Relaxed structures from a DFT study of interstitial Mn in PbSe (Fm-3m)

They can include metastable forms and reference structures, such as a clean host or a free molecule. Learned potentials proposed many of the starting structures, and made any amorphous part.

A periodic cell (MnPb27Se27, charge +5), relaxed in HSE06:
55
Lattice="9.2109 0 -9.2109 0 9.2109 -9.2109 9.2109 9.2109 0" pbc="T T T"
Se 9.212 9.186 -15.34
Se 15.211 15.195 -15.214
Se 12.477 12.509 -15.148
Mn 13.816 13.912 -13.808
Se 15.157 12.502 -12.476
Se 12.417 15.202 -12.414
Se 9.269 6.142 -12.299
Se 12.297 9.077 -12.28
Pb 9.22 9.231 -12.28
Pb 15.359 9.22 -12.272
Se 6.145 9.264 -12.276
Se 9.143 12.334 -12.282
Pb 6.179 12.253 -12.241
Pb 12.064 11.983 -12.078
Pb 6.391 6.386 -12.028
Se 12.313 6.138 -9.281
Se 6.139 12.336 -9.278
Pb 9.207 0.009 -9.216
Pb 6.157 3.012 -9.161
Se 9.216 3.1 -9.209
Pb 3.052 6.144 -9.195
Pb 9.21 6.152 -9.211
Se 3.084 9.187 -9.213
Pb 6.145 9.232 -9.2
Se 9.216 9.184 -9.21
Pb 12.283 9.225 -9.221
Se 15.346 9.193 -9.206
Pb 9.211 12.26 -9.211
Se 12.294 12.327 -9.15
Se 9.219 15.322 -9.21
Se 6.126 6.141 -9.149
Pb 12.029 6.381 -6.401
Pb 6.346 11.99 -6.351
Se 6.183 3.029 -6.182
Pb 9.155 3.012 -6.16
Pb 0.018 6.146 -6.159
Se 3.057 6.194 -6.157
Pb 3.056 9.193 -6.158
Pb 12.235 12.233 -6.191
Pb 6.142 0.027 -6.147
Pb 6.136 6.134 -6.134
Se 9.147 6.135 -6.115
Se 6.141 9.076 -6.126
Pb 9.201 9.222 -6.142
Se 12.287 9.266 -6.137
Se 9.274 12.323 -6.133
Pb 3.062 0.029 -3.074
Pb 0.047 3.015 -3.058
Pb 3.074 6.133 -3.082
Se 6.15 6.198 -3.055
Pb 9.19 6.153 -3.064
Se 9.217 9.193 -3.077
Se 3.029 3.033 -3.027
Pb 3.049 3.009 -0.061
Pb 6.152 6.154 -0.025

A periodic cell (MnPb27Se27, charge +5, net moment 4 μB), relaxed in HSE06:
55
Lattice="9.2109 0 -9.2109 0 9.2109 -9.2109 9.2109 9.2109 0" pbc="T T T"
Se 9.222 9.208 -15.353
Pb 12.272 9.227 -15.362
Se 12.325 12.375 -15.31
Se 15.297 15.322 -15.296
Mn 13.819 13.85 -13.811
Se 9.276 6.149 -12.286
Se 12.27 9.12 -12.258
Se 6.147 9.245 -12.273
Pb 9.218 9.217 -12.281
Pb 15.362 9.232 -12.271
Se 9.156 12.3 -12.275
Se 15.311 12.365 -12.32
Pb 9.226 15.349 -12.265
Se 12.337 15.325 -12.334
Pb 12.068 12.014 -12.09
Pb 6.402 6.357 -12.019
Se 12.296 6.153 -9.278
Se 6.148 12.299 -9.264
Se 9.214 3.067 -9.209
Pb 9.215 6.139 -9.208
Se 3.071 9.21 -9.202
Pb 6.142 9.218 -9.203
Se 9.215 9.21 -9.208
Pb 12.286 9.211 -9.213
Se 15.36 9.208 -9.216
Pb 9.208 12.291 -9.214
Se 12.284 12.296 -9.168
Pb 15.358 12.254 -9.207
Pb 6.157 15.349 -9.198
Pb 12.261 15.344 -9.233
Se 9.214 15.353 -9.21
Pb 9.212 18.413 -9.211
Se 6.137 6.15 -9.146
Pb 12.019 6.348 -6.407
Pb 6.335 12.017 -6.351
Pb 9.196 3.045 -6.157
Se 6.165 9.12 -6.151
Pb 9.19 15.345 -6.163
Pb 6.137 0.01 -6.141
Pb 3.081 3.061 -6.133
Se 6.144 3.087 -6.143
Se 3.075 6.144 -6.135
Pb 6.098 6.094 -6.101
Se 9.146 6.151 -6.127
Pb 9.211 9.211 -6.137
Se 12.284 9.243 -6.141
Se 9.256 12.298 -6.139
Pb 3.068 0.009 -3.077
Se 3.068 3.088 -3.069
Pb 6.113 3.074 -3.098
Pb 3.113 6.093 -3.113
Se 6.137 6.138 -3.075
Se 9.204 9.207 -3.063
Pb 9.212 12.253 -3.066
Pb 3.054 3.044 -0.019

A periodic cell (MnPb27Se27, charge +3, net moment 4 μB), relaxed in HSE06:
55
Lattice="9.2109 0 -9.2109 0 9.2109 -9.2109 9.2109 9.2109 0" pbc="T T T"
Pb 15.38 15.374 -18.401
Pb 12.259 9.226 -15.373
Pb 18.413 15.369 -15.365
Se 9.223 9.214 -15.329
Se 12.35 12.396 -15.287
Se 15.315 15.332 -15.28
Mn 13.845 13.848 -13.785
Se 9.29 6.154 -12.269
Se 12.305 9.138 -12.262
Pb 9.222 9.227 -12.279
Pb 15.373 9.241 -12.262
Se 9.188 12.313 -12.256
Se 15.339 12.387 -12.293
Se 12.352 15.335 -12.316
Pb 9.235 15.375 -12.253
Se 6.176 9.273 -12.247
Pb 12.071 12.027 -12.087
Pb 6.405 6.38 -12.02
Se 12.313 6.152 -9.258
Pb 9.212 0.013 -9.21
Se 9.233 3.098 -9.19
Pb 9.224 6.153 -9.197
Se 3.095 9.213 -9.2
Pb 6.143 9.228 -9.2
Se 9.233 9.214 -9.19
Pb 12.278 9.219 -9.218
Se 15.372 9.213 -9.183
Se 6.166 12.31 -9.233
Pb 9.21 12.27 -9.213
Se 12.302 12.309 -9.166
Pb 15.358 12.255 -9.204
Se 9.231 15.357 -9.193
Pb 12.269 15.368 -9.22
Se 6.155 6.152 -9.135
Pb 12.048 6.357 -6.375
Pb 6.334 12.027 -6.35
Pb 9.195 3.041 -6.157
Pb 6.139 0.008 -6.142
Pb 3.07 3.069 -6.14
Se 6.161 3.087 -6.122
Pb 6.112 6.115 -6.102
Se 3.076 6.176 -6.134
Se 9.164 6.153 -6.111
Se 6.16 9.137 -6.118
Pb 9.203 9.218 -6.146
Se 12.289 9.272 -6.135
Se 9.257 12.311 -6.122
Pb 3.07 0.009 -3.073
Se 3.089 3.089 -3.052
Pb 6.12 3.081 -3.092
Pb 3.113 6.115 -3.098
Se 9.24 9.214 -3.051
Pb 9.218 12.256 -3.064
Se 6.169 6.172 -3.043
Pb 3.054 3.041 -0.017

A periodic cell (MnPb27Se27, charge +5, net moment 4 μB), relaxed in HSE06:
55
Lattice="9.2109 0 -9.2109 0 9.2109 -9.2109 9.2109 9.2109 0" pbc="T T T"
Pb 9.216 9.214 -18.418
Se 9.22 9.2 -15.351
Pb 12.271 9.234 -15.363
Se 12.315 12.359 -15.322
Se 15.285 15.308 -15.282
Mn 13.811 13.8 -13.81
Se 9.276 6.15 -12.29
Se 12.27 9.131 -12.26
Se 6.146 9.246 -12.274
Pb 9.214 9.22 -12.279
Pb 15.367 9.239 -12.268
Se 9.166 12.3 -12.271
Se 15.323 12.36 -12.308
Se 12.348 15.317 -12.34
Pb 9.224 15.352 -12.264
Pb 12.052 12.014 -12.071
Pb 6.383 6.354 -12.043
Se 12.301 6.151 -9.275
Se 6.151 12.297 -9.256
Se 9.216 3.07 -9.208
Pb 9.211 6.135 -9.21
Se 3.072 9.203 -9.204
Pb 6.145 9.221 -9.207
Se 9.214 9.201 -9.21
Pb 12.286 9.218 -9.208
Se 15.357 9.202 -9.215
Pb 9.206 12.291 -9.215
Se 12.283 12.296 -9.176
Pb 15.36 12.258 -9.212
Pb 6.159 15.353 -9.202
Se 9.216 15.355 -9.21
Pb 12.26 15.35 -9.231
Se 6.135 6.15 -9.149
Pb 12.039 6.347 -6.388
Pb 6.35 12.021 -6.368
Pb 9.199 3.044 -6.161
Se 6.162 9.13 -6.152
Pb 9.192 15.351 -6.164
Pb 6.145 0.018 -6.141
Pb 3.079 3.064 -6.132
Se 6.139 3.082 -6.138
Se 3.063 6.143 -6.144
Pb 6.103 6.111 -6.115
Se 9.148 6.149 -6.124
Pb 9.213 9.218 -6.137
Se 12.283 9.241 -6.141
Se 9.248 12.297 -6.14
Pb 3.07 0.016 -3.069
Se 3.073 3.086 -3.074
Pb 6.113 3.068 -3.1
Pb 3.102 6.107 -3.108
Se 6.151 6.147 -3.061
Se 9.206 9.2 -3.066
Pb 9.208 12.257 -3.065
Pb 3.051 3.045 -0.015

A periodic cell (MnPb27Se27, charge +2, net moment 5 μB), relaxed in DD-RSH-CAM:
55
Lattice="9.2109 0 -9.2109 0 9.2109 -9.2109 9.2109 9.2109 0" pbc="T T T"
Se 9.211 9.205 -15.338
Se 12.315 12.343 -15.319
Se 15.342 15.311 -15.328
Mn 13.826 13.84 -13.803
Se 9.267 6.145 -12.275
Se 12.288 9.139 -12.269
Pb 9.205 9.211 -12.286
Pb 15.359 9.225 -12.279
Se 6.165 9.286 -12.255
Se 9.18 12.279 -12.268
Se 15.34 12.341 -12.292
Se 12.306 15.316 -12.29
Pb 9.216 15.358 -12.266
Pb 12.047 12.039 -12.069
Pb 6.383 6.387 -12.04
Se 12.292 6.145 -9.256
Se 9.216 3.075 -9.204
Se 6.149 6.145 -9.158
Pb 9.207 6.136 -9.213
Se 3.086 9.205 -9.213
Pb 6.134 9.209 -9.215
Se 9.22 9.202 -9.201
Pb 12.263 9.206 -9.222
Se 15.358 9.208 -9.195
Se 6.156 12.277 -9.242
Pb 9.207 12.267 -9.218
Se 12.285 12.277 -9.176
Pb 15.347 12.267 -9.222
Se 9.218 15.347 -9.205
Pb 12.256 15.35 -9.227
Pb 6.157 15.357 -9.207
Pb 12.04 6.367 -6.381
Pb 6.352 12.037 -6.371
Pb 9.203 3.053 -6.157
Pb 3.048 9.215 -6.168
Pb 9.197 9.204 -6.159
Pb 15.335 9.186 -6.151
Pb 9.195 15.348 -6.168
Se 6.154 3.04 -6.141
Pb 3.076 3.093 -6.135
Pb 6.107 6.107 -6.119
Se 9.166 6.146 -6.132
Se 3.063 6.178 -6.147
Se 6.154 9.139 -6.137
Se 12.272 9.278 -6.149
Se 9.248 12.275 -6.14
Se 3.071 3.041 -3.06
Pb 6.111 3.102 -3.101
Pb 3.095 6.104 -3.105
Se 6.159 6.182 -3.054
Se 9.229 9.207 -3.068
Pb 12.27 9.187 -3.085
Pb 9.201 12.263 -3.075
Pb 3.054 3.052 -0.008
Pb 9.203 9.206 -0.013

A periodic cell (MnPb27Se27, charge +1, net moment 4 μB), relaxed in DD-RSH-CAM:
55
Lattice="9.2109 0 -9.2109 0 9.2109 -9.2109 9.2109 9.2109 0" pbc="T T T"
Se 9.215 9.219 -15.341
Se 12.324 12.335 -15.31
Se 15.362 15.318 -15.34
Mn 13.831 13.891 -13.801
Se 9.293 6.139 -12.286
Se 12.293 9.146 -12.271
Pb 9.204 9.206 -12.301
Se 6.158 9.3 -12.264
Se 9.173 12.267 -12.27
Se 15.336 12.333 -12.298
Se 12.294 15.319 -12.27
Pb 12.049 12.048 -12.073
Pb 6.414 6.385 -12.009
Se 12.298 6.14 -9.27
Se 9.219 3.072 -9.203
Pb 9.207 6.14 -9.215
Se 3.083 9.219 -9.206
Pb 6.121 9.206 -9.219
Se 9.223 9.225 -9.2
Pb 12.269 9.198 -9.231
Se 15.362 9.218 -9.196
Se 6.153 12.266 -9.25
Pb 9.203 12.283 -9.221
Se 12.283 12.263 -9.166
Pb 15.352 12.264 -9.215
Se 9.218 15.352 -9.205
Pb 12.257 15.353 -9.217
Se 6.137 6.14 -9.132
Pb 12.013 6.359 -6.408
Pb 6.348 12.049 -6.372
Pb 9.193 3.051 -6.161
Pb 3.036 9.199 -6.173
Pb 9.191 9.196 -6.154
Pb 15.336 9.181 -6.161
Pb 9.204 15.354 -6.167
Se 6.154 3.026 -6.136
Pb 3.087 3.107 -6.124
Pb 6.098 6.091 -6.105
Se 9.152 6.138 -6.125
Se 3.073 6.172 -6.138
Se 6.15 9.146 -6.131
Se 12.28 9.287 -6.144
Se 9.258 12.263 -6.14
Se 3.076 3.026 -3.06
Pb 6.102 3.118 -3.11
Pb 3.108 6.092 -3.112
Pb 9.205 6.149 -3.054
Se 6.157 6.176 -3.057
Pb 6.146 9.206 -3.066
Se 9.226 9.218 -3.061
Pb 12.26 9.18 -3.087
Pb 9.207 12.262 -3.069
Pb 3.05 3.052 -0.018
Pb 6.158 6.149 -0.008
Pb 9.195 9.201 -0.017

A periodic cell (MnPb27Se27, charge +3, net moment 2 μB), relaxed in DD-RSH-CAM:
55
Lattice="9.2109 0 -9.2109 0 9.2109 -9.2109 9.2109 9.2109 0" pbc="T T T"
Pb 12.263 9.216 -15.372
Pb 18.4 15.356 -15.375
Se 9.214 9.199 -15.346
Se 12.356 12.403 -15.279
Se 15.316 15.319 -15.322
Mn 13.827 13.868 -13.79
Se 9.268 6.14 -12.283
Se 12.285 9.127 -12.274
Pb 9.214 9.215 -12.281
Pb 15.365 9.22 -12.27
Se 6.152 9.26 -12.268
Se 9.171 12.298 -12.273
Se 15.308 12.359 -12.322
Se 12.304 15.33 -12.31
Pb 9.222 15.359 -12.27
Pb 12.063 12.016 -12.084
Pb 6.384 6.359 -12.045
Se 12.294 6.143 -9.271
Se 6.148 12.295 -9.251
Pb 9.212 0.011 -9.213
Se 9.218 3.087 -9.205
Se 6.142 6.136 -9.158
Pb 9.21 6.141 -9.213
Se 3.078 9.201 -9.208
Pb 6.143 9.215 -9.207
Se 9.216 9.196 -9.207
Pb 12.278 9.214 -9.217
Se 15.355 9.197 -9.204
Pb 15.359 12.243 -9.21
Pb 9.205 12.256 -9.214
Se 12.288 12.3 -9.171
Se 9.217 15.345 -9.209
Pb 6.154 15.359 -9.203
Pb 12.261 15.359 -9.234
Pb 12.039 6.355 -6.389
Pb 6.338 12.022 -6.355
Pb 9.192 3.034 -6.157
Pb 3.074 3.07 -6.135
Se 6.154 3.07 -6.142
Pb 6.101 6.095 -6.112
Se 9.154 6.144 -6.133
Se 3.061 6.177 -6.148
Se 6.147 9.124 -6.136
Pb 9.202 9.215 -6.147
Pb 15.351 9.204 -6.149
Se 12.278 9.269 -6.144
Se 9.253 12.3 -6.137
Se 3.068 3.075 -3.055
Pb 6.113 3.072 -3.101
Pb 3.105 6.096 -3.113
Se 6.149 6.158 -3.063
Se 9.218 9.199 -3.07
Pb 12.274 9.205 -3.072
Pb 9.211 12.244 -3.068
Pb 3.054 3.035 -0.019

A periodic cell (MnPb27Se27, charge +5), relaxed in DD-RSH-CAM:
55
Lattice="9.2109 0 -9.2109 0 9.2109 -9.2109 9.2109 9.2109 0" pbc="T T T"
Pb 12.27 9.238 -15.365
Pb 9.185 12.229 -15.367
Se 9.207 9.174 -15.339
Se 15.246 15.187 -15.251
Se 12.411 12.516 -15.221
Mn 13.819 13.943 -13.812
Se 15.222 12.498 -12.411
Se 12.383 15.191 -12.383
Se 9.266 6.134 -12.299
Se 12.303 9.052 -12.286
Se 6.147 9.241 -12.273
Pb 9.217 9.245 -12.277
Pb 15.361 9.266 -12.272
Pb 6.14 12.26 -12.281
Se 9.15 12.324 -12.285
Pb 12.084 11.981 -12.097
Pb 6.405 6.382 -12.015
Se 12.314 6.136 -9.286
Se 6.138 12.326 -9.271
Pb 9.214 0.017 -9.209
Se 9.215 3.091 -9.209
Se 6.124 6.136 -9.153
Pb 9.21 6.135 -9.213
Se 3.085 9.176 -9.216
Pb 6.147 9.249 -9.205
Se 9.216 9.166 -9.207
Pb 12.284 9.244 -9.213
Se 15.347 9.178 -9.199
Pb 3.054 12.227 -9.241
Pb 15.366 12.234 -9.191
Pb 9.21 12.259 -9.211
Se 12.293 12.32 -9.161
Se 9.216 15.323 -9.209
Pb 12.257 15.353 -9.204
Pb 12.01 6.375 -6.419
Pb 6.328 11.982 -6.335
Se 6.162 3.043 -6.163
Pb 12.271 12.254 -6.152
Pb 9.218 15.352 -6.165
Pb 6.15 0.055 -6.142
Pb 6.121 6.124 -6.128
Se 9.139 6.132 -6.112
Se 3.066 6.185 -6.148
Se 6.135 9.05 -6.12
Pb 9.209 9.242 -6.138
Se 12.287 9.251 -6.137
Se 9.263 12.317 -6.132
Pb 3.066 0.054 -3.064
Se 3.049 3.046 -3.051
Pb 3.079 6.124 -3.094
Pb 9.199 6.142 -3.058
Se 6.141 6.185 -3.065
Se 9.223 9.177 -3.075
Pb 9.228 12.234 -3.059
Pb 6.155 6.142 -0.015

A periodic cell (MnPb27Se27, charge +3, net moment 4 μB), relaxed in DD-RSH-CAM:
55
Lattice="9.2109 0 -9.2109 0 9.2109 -9.2109 9.2109 9.2109 0" pbc="T T T"
Pb 15.381 15.374 -18.4
Pb 12.261 9.23 -15.372
Pb 9.201 12.253 -15.367
Pb 18.413 15.369 -15.366
Se 9.222 9.211 -15.33
Se 12.335 12.375 -15.301
Se 15.334 15.346 -15.302
Mn 13.844 13.856 -13.786
Se 9.285 6.157 -12.266
Se 12.303 9.137 -12.261
Pb 9.223 9.229 -12.278
Pb 15.375 9.244 -12.26
Se 9.189 12.311 -12.256
Se 15.351 12.367 -12.282
Se 12.331 15.349 -12.298
Pb 9.235 15.375 -12.252
Se 6.178 9.269 -12.245
Pb 12.064 12.022 -12.08
Pb 6.412 6.387 -12.012
Se 12.31 6.154 -9.254
Pb 9.214 0.016 -9.208
Se 9.232 3.097 -9.191
Pb 9.224 6.152 -9.197
Se 3.093 9.21 -9.2
Pb 6.145 9.229 -9.199
Se 9.232 9.21 -9.191
Pb 12.28 9.221 -9.216
Se 15.372 9.21 -9.184
Pb 3.055 12.252 -9.223
Se 6.166 12.308 -9.232
Pb 9.211 12.27 -9.211
Se 12.299 12.307 -9.169
Pb 15.36 12.255 -9.206
Se 9.23 15.358 -9.193
Pb 12.268 15.369 -9.22
Se 6.158 6.155 -9.14
Pb 12.039 6.365 -6.383
Pb 6.341 12.022 -6.357
Pb 6.142 0.009 -6.142
Pb 3.078 3.078 -6.132
Se 6.156 3.09 -6.119
Pb 6.109 6.11 -6.098
Se 3.082 6.17 -6.128
Se 9.168 6.155 -6.114
Se 6.161 9.137 -6.12
Pb 9.205 9.221 -6.143
Se 12.286 9.267 -6.138
Se 9.254 12.309 -6.125
Pb 3.07 0.01 -3.07
Se 3.092 3.091 -3.057
Pb 6.114 3.089 -3.098
Pb 3.117 6.11 -3.102
Se 6.162 6.168 -3.051
Se 9.239 9.212 -3.051
Pb 9.216 12.256 -3.063

A periodic cell (MnPb27Se27, charge +5, net moment 4 μB), relaxed in DD-RSH-CAM:
55
Lattice="9.2109 0 -9.2109 0 9.2109 -9.2109 9.2109 9.2109 0" pbc="T T T"
Se 9.218 9.198 -15.351
Pb 12.27 9.233 -15.364
Pb 9.204 12.253 -15.371
Se 12.303 12.337 -15.333
Se 15.312 15.322 -15.311
Mn 13.811 13.814 -13.81
Se 9.268 6.15 -12.286
Se 12.27 9.132 -12.26
Se 6.15 9.246 -12.27
Pb 9.214 9.221 -12.279
Pb 15.367 9.236 -12.267
Se 9.167 12.299 -12.27
Se 15.334 12.337 -12.298
Se 12.319 15.331 -12.315
Pb 9.224 15.356 -12.263
Pb 12.046 12.009 -12.065
Pb 6.39 6.365 -12.035
Se 12.296 6.151 -9.269
Se 6.152 12.297 -9.255
Pb 9.216 0.008 -9.207
Se 9.214 3.075 -9.209
Pb 9.211 6.136 -9.211
Se 6.139 6.151 -9.157
Se 3.072 9.201 -9.206
Pb 6.145 9.222 -9.207
Se 9.214 9.197 -9.21
Pb 12.286 9.22 -9.207
Se 15.357 9.2 -9.214
Pb 9.207 12.285 -9.213
Se 12.28 12.296 -9.177
Pb 15.36 12.255 -9.215
Pb 6.16 15.357 -9.202
Se 9.215 15.354 -9.21
Pb 12.26 15.354 -9.23
Pb 12.031 6.359 -6.396
Pb 6.356 12.015 -6.373
Se 6.161 9.132 -6.152
Pb 9.193 15.354 -6.164
Pb 6.146 0.011 -6.142
Pb 3.089 3.073 -6.123
Se 6.137 3.084 -6.136
Se 3.071 6.138 -6.138
Pb 6.101 6.105 -6.111
Se 9.155 6.149 -6.129
Pb 9.213 9.22 -6.137
Se 12.278 9.242 -6.145
Se 9.247 12.297 -6.142
Pb 3.069 0.01 -3.068
Se 3.074 3.087 -3.076
Pb 6.106 3.078 -3.108
Pb 3.105 6.102 -3.111
Se 6.143 6.14 -3.069
Se 9.208 9.199 -3.066
Pb 9.205 12.254 -3.064
Pb 3.052 3.042 -0.01
